Simulation summary

Q: What does HISS give for tetragonal Ga2NiCo2RhFe2 (P-4m2)?
A: The atomic volume is 12.4 Å³ per atom.

Task: estimate the MS-B86bl result for orthorhombic tantalum monoboride (Pnma).
Answer: atomic volume 11.2 Å³ per atom
As measured, TaB (Cmcm) has a volume of 11.21 Å³/atom (diffraction).